Q: What does r²SCAN give for Ni$_{13}$Fe$_{3}$ (P$\bar{6}$m2)?
A: The volume is 10.7 Å³/atom.

Q: What does r²SCAN give for titanium disulfide (P$\bar{3}$m1)?
A: The volume is 20.2 Å³/atom.
When TiS2 (P-3m1) is measured, the volume is 18.96 Å³/atom (diffraction).

Task: estimate the r²SCAN result for distrontium iridium tetroxide (I4/mmm).
Answer: volume 13.8 Å³/atom
In the lab, Sr2IrO4 (I41/acd) shows a volume of 13.89 Å³/atom (diffraction).

Q: What does r²SCAN give for RuLaSi$_{3}$ (I4mm)?
A: The volume is 18.1 Å³/atom.

Q: What does optB86b-vdW give for Pt$_{3}$Sb$_{2}$ (Ibam)?
A: The volume is 19.4 Å³/atom.

Q: What does HSE give for Ba3MoN4 (Pbca)?
A: The volume is 21.5 Å³/atom.

Q: What does r²SCAN give for Al$_{2}$CaP$_{2}$ (P6$_{3}$/mmc)?
A: The volume is 21.3 Å³/atom.

Q: What does r²SCAN give for Mg2Si2SbP3 (C2)?
A: The volume is 22.8 Å³/atom.